First-principles data

[GGA-PBE] Co9Rh (#38): calculated E_g = 0.00 eV
[GGA-PBE] HfSeTe (#164), fixed MoSeTe cell: calculated E_g = 0.00 eV
[HSE] CaSnF2I2, freestanding sheet (remark: doubtful: the step to a band edge, which was taken from another method's bands, may not hold here): calculated E_g = 3.42 eV
[r²SCAN] HfTiO4 (#115), fixed HfZrO4 cell: calculated E_g = 2.42 eV [lab value: HfTiO4 (orthorhombic, Pbcn): optical gap 3.42 eV (nanostructure, nanocrystalline sputtered film, allowed indirect transition, optical transmission)]
[AM05] Li2TaNbO6 (#148): calculated E_g = 2.75 eV
[rev-vdW-DF2] Ag2CuIn (#156), sheared by +4.5% between the [11-20] and [0001] axes: calculated E_g = 0.00 eV
[HSE06@PBE] SbNbO4 (#65): calculated E_g = 1.42 eV [lab value: SbNbO4 (Pna21): band gap 3.12 eV (powder)]
[HSE06@PBE] BaPbHf2O6 (#123), -3% biaxial strain parallel to (001): calculated E_g = 4.72 eV
[GGA-PBE] CuPt-type Ga2AsSb, ε_[0001] = -0.5%, uniaxial: calculated E_g = 0.00 eV [lab value: unstrained GaAs0.5Sb0.5 (alloy, F-43m): band gap 0.81 eV]
[GGA-PBEsol] MgHgS2 (#160): calculated E_g = 0.66 eV
[AM05] CdHgS2 (#160): calculated E_g = 0.41 eV
[GGA-PBEsol] BaCdC2O6 (#166): calculated E_g = 2.67 eV
[HSE06@PBE] matlockite-type BiOCl, under uniaxial strain of +4.5% in the [110] direction, other dimensions fixed: calculated E_g = 3.47 eV [lab value: BiOCl (P4/nmm): band gap 3.21 eV (undoped)]
[GGA-PBE] Hf6AlSiC4 (P-6m2), on the lattice of Ti6AlSiC4: calculated E_g = 0.00 eV
[HSE] In2SbAs (#25): calculated E_g = 0.00 eV [lab value: InAs0.50Sb0.50 (alloy, zinc blende, F-43m): band gap 0.11 eV (film, 5 K, magneto-infrared transmission)]
[DFT-LDA] NbMoSe2Te2, freestanding sheet, in-plane strain: -1.5%, biaxial: calculated E_g = 0.00 eV